Computed values

tetragonal Cs2MgGeS4 in I-42m; B1WC; calculated minimum direct band gap 3.960 eV
monoclinic Ag2Al2S3Te in C2; r2SCAN; calculated minimum direct band gap 2.095 eV
trigonal NaLiZnS2 in P3m1, (0001) in-plane biaxial strain of +0.75%; HSE06; calculated minimum direct band gap 2.974 eV; orientationally averaged effective hole mass (harmonic average) 0.757 m0; vs experimental value: unstrained NaLiZnS2 (alloy, P-3m1): band gap 3.41 eV (UV-Vis transmission)
rhombohedral In6AlSb7 in R3m, uniaxially strained by +1.5% along [1-100]; r²SCAN50; calculated minimum direct band gap 2.123 eV
trigonal ZrSnS2Se2 in P3m1, (0001) in-plane biaxial strain of +1.2%; PBEsol; calculated minimum direct band gap 1.245 eV
Ag2HgSiSSe3 in Cm; HSE06; calculated minimum direct band gap 1.243 eV; median photon energy of the optical transitions 5.642 eV
rhombohedral ordered PbS0.5Te0.5 in R-3m; HSE06; calculated minimum direct band gap 1.060 eV
Bi3SbV4O16 in P2, +1.6% biaxial strain in the (100) plane, other dimensions held; PBEsol; calculated minimum direct band gap 2.014 eV
triclinic C12H10As2Te2 in P1; TASK; calculated minimum direct band gap 1.606 eV
BaLuAgS2Te in Cmcm; N12; calculated minimum direct band gap 0.897 eV
rhombohedral Au3NbS3Se in R3m; PBEsol; calculated minimum direct band gap 1.022 eV
hexagonal ordered Ge0.75Si0.25C in P-6m2, +2% [11-20] uniaxial strain, lateral dimensions fixed; evGW@r²SCAN; calculated minimum direct band gap 2.141 eV
monoclinic Sr3Ca3HfO8 in C2/m, uniaxially strained by -2% along [001]; HSE06; calculated minimum direct band gap 5.500 eV; elastic strain energy 3.362 meV/atom; uniaxial tensile stress (negative in compression) -3.247 GPa
hexagonal BaLiBi in P63/mmc, shear strain of +1.8% between the [0001] and [1-100] directions; HSE06; calculated minimum direct band gap 1.145 eV; orientationally averaged effective hole mass (harmonic average) 0.181 m0; elastic strain energy 0.214 meV/atom; σ_shear 0.444 GPa
rhombohedral Fr3Rb2AgSbP in R3m, in the Fr3K2AgSbP lattice; AK13; calculated minimum direct band gap 2.447 eV
rhombohedral AsCl3 in R-3, under 6 GPa; DSH; calculated minimum direct band gap 5.226 eV
MgBi2O6 in P42/mnm, +1.5% uniaxial strain along [110]; B3PW91; calculated minimum direct band gap 1.289 eV; vs experimental value: unstrained MgBi2O6 (trirutile, P42/mnm): band gap 1.61 eV
monoclinic AuAl2S3I in Cm; HSE06; calculated minimum direct band gap 2.401 eV; orientationally averaged effective hole mass (harmonic average) 1.332 m0
Ag2GeS3 in Cmc21, +2.4% biaxial strain in the (100) plane; revTPSS; calculated minimum direct band gap 0.854 eV; vs experimental value: unstrained Ag2GeS3 (Cmc21): smallest direct gap 2.13 eV (powder, UV-vis diffuse reflectance)
trigonal Pd3Sb2S8 in P-3m1, in the Pd3V2S8 lattice; HSE06+D3(BJ); calculated minimum direct band gap 0.969 eV
PbCd2Se3 in C2/c; HSE06; calculated minimum direct band gap 1.394 eV
monoclinic C22H18B2 in P21/c, under 2 GPa; non-SCC DFTB+LJ (tight binding); calculated minimum direct band gap 2.166 eV
triclinic C4H9NO2Se in P-1, uniaxially strained by -0.5% along [010]; r²SCAN+D3(BJ); calculated minimum direct band gap 4.386 eV
trigonal ZrSnPtSe6 in P3m1; HSE06+D3; calculated minimum direct band gap 1.440 eV
triclinic C18H4Cl4As4S4 in P-1, under 0.5 GPa; HSE06+D3(BJ); calculated minimum direct band gap 1.608 eV
monoclinic C6H18SSi2 in C2/c, under 2 GPa; LDA; calculated minimum direct band gap 5.361 eV
rhombohedral InGa3Al3As7 in R3m; r²SCAN+D3(BJ)-ATM+SOC; calculated minimum direct band gap 0.739 eV
tetragonal K2CuCl3 in I4/mmm; HSE06; calculated minimum direct band gap 3.861 eV; orientationally averaged effective hole mass (harmonic average) 2.608 m0
monoclinic AlNbO4, +1.6% [010] uniaxial strain, lateral dimensions fixed; r2SCAN; calculated minimum direct band gap 4.190 eV
monoclinic Cd6S2SeTe3 in Cm, (001) biaxial strain, ε_∥ = +2%, ε_⊥ = 0; GW (G₀W₀@r²SCAN); calculated minimum direct band gap 1.212 eV
Be8CoIrAl2 in P-4m2; PBEsol0 (remark: doubtful: the k-points may have missed a band edge, or a crossing of bands); calculated minimum direct band gap 1.644 eV
trigonal BeZn2Se2Te in P3m1, (10-10) in-plane biaxial strain of +2.25%; r2SCAN; calculated minimum direct band gap 0.942 eV